intermetallic Mg$_{14}$NiZn [P$\bar{6}$m2, hexagonal]
functional: r2SCAN meta-GGA
volume: 20.5 A^3/atom

Ti6FeZn5 [Immm]
functional: r2SCAN meta-GGA
volume: 15.1 A^3/atom

titanium gallium aluminum carbide Ti$_{4}$GaAlC$_{2}$ [P$\bar{6}$m2, hexagonal]
functional: r2SCAN meta-GGA
volume: 13.7 A^3/atom

La$_{2}$ZrN$_{2}$Te$_{2}$ [I4/mmm, tetragonal]
functional: r2SCAN meta-GGA
volume: 23.0 A^3/atom

C$_{8}$H$_{6}$O$_{5}$Zn [Pca2$_{1}$, orthorhombic]
functional: r2SCAN+rVV10
volume: 10.3 A^3/atom

intermetallic CaAg$_{2}$Al$_{3}$ [P6/mmm, hexagonal]
functional: r2SCAN meta-GGA
volume: 19.2 A^3/atom

cesium rubidium fluoride Cs$_{4}$RbF$_{5}$ [I4/m, tetragonal]
functional: r2SCAN meta-GGA
volume: 26.2 A^3/atom

intermetallic Sr$_{3}$Al [Cmcm, orthorhombic]
functional: r2SCAN meta-GGA
volume: 43.9 A^3/atom

C$_{8}$H$_{8}$ClN$_{3}$S [P$\bar{1}$, triclinic]
functional: r2SCAN+rVV10
volume: 10.8 A^3/atom
experiment: volume 11.30 Å³/atom (173 K, diffraction)

rubidium iron tin chloride Rb$_{2}$FeSnCl$_{6}$ [Immm, orthorhombic]
functional: r2SCAN+U+rVV10
volume: 28.4 A^3/atom

SrCdMn2Cl8 [P2/m]
functional: r2SCAN+U+rVV10
volume: 24.9 A^3/atom

intermetallic YRhIn$_{4}$ [Cmcm, orthorhombic]
functional: r2SCAN meta-GGA
volume: 22.6 A^3/atom